DFT results

When CsSnI₂Br perovskite (P4/mmm) is calculated with HSE06, the calculated band gap is 0.5 eV. Experiment gives CsSnI2Br (phase not stated) an optical gap of 1.37 eV (Tauc plot).
When tetragonal Ca₂MnPd₉ (P4/mmm) is calculated with r2SCAN, the mean Bader basin volume V_Bader of Ca is 11.3 Å^3, the mean Bader basin volume V_Bader of Mn is 10.9 Å^3 and the mean Bader basin volume V_Bader of Pd is 18.1 Å^3.
We ran r2SCAN+rVV10 on tetragonal SrSiAs₂ (I4̄2d) and found that its principal EFG component Vzz at the Sr site is 4.75 ×10²¹ V/m², its asymmetry parameter of the electric field gradient at Sr is 0.00, its magnitude of the Sr quadrupole coupling constant is 35.1 MHz, its highest pure quadrupole resonance frequency of strontium is 5.84 MHz, its principal EFG component Vzz at the Si site is 2.44 ×10²¹ V/m² and its asymmetry parameter of the electric field gradient at Si is 0.00.
We ran r2SCAN on Gd7LuO12 (I212121) and found that its elastic stiffness C44 is 67.7 GPa, its elastic stiffness C55 is 68.2 GPa and its elastic stiffness C66 is 69.0 GPa.
We ran HSE06 on cubic Zn₄B₆O₁₂Se (I4̄3m) and found that its calculated band gap is 6.2 eV. Experimentally, it has a band gap of 4.42 eV (optical).
We ran r2SCAN on tetragonal NiPd₅ (P4/mmm) and found that its energy width ΔE of the hyperbolic window is 0.00 eV and its avg. Im ε_inter for λ from 800 to 2500 nm is 46.
We ran HSE06 on Ba6Sb2PS (P21/c) and found that its calculated band gap is 0.0 eV.
We ran r2SCAN on La3Pd7Ge2 (I4/mmm) and found that its enthalpy of formation is -0.8 eV atom⁻¹.